Q: What does PBE give for cubic NaFeAlH6 (F-43m)?
A: The density is 2.94 g/cm³ and the cohesive energy is 2.63 eV/atom.

Task: estimate the r2SCAN linear response, Monte Carlo result for LiFeCl3 (Amm2) (transition: Curie).
Answer: Curie temperature by linear response 56 K

Experiment gives SrTiO3 (I4/mcm) a band gap of 3.25 eV (perovskite, single crystal, 8 K, time-gated photoluminescence).
Task: estimate the HSE06 result for tetragonal strontium titanium oxide (I4/mcm).
Answer: calculated band gap 3.4 eV

Task: estimate the r2SCAN result for hexagonal BaTlSn (P63/mmc).
Answer: net magnetic moment 0.0 μB per atom

Task: estimate the r2SCAN result for Ti2Cu4Zn (R-3m).
Answer: volume 13 Å³ per atom

Task: estimate the HSE06 result for orthorhombic Mg2OsH4 (Cmcm).
Answer: calculated least direct gap 2.99 eV

Q: What does r2SCAN give for rhombohedral Li2SrEuF6 (R32)?
A: The density is 5.35 g/cm³, the energy above competing phases is 32 meV/atom and the cohesive energy is 4.98 eV/atom.

Task: estimate the r2SCAN result for Ba2CuPdO4 (P21/m).
Answer: volume 17 Å³ per atom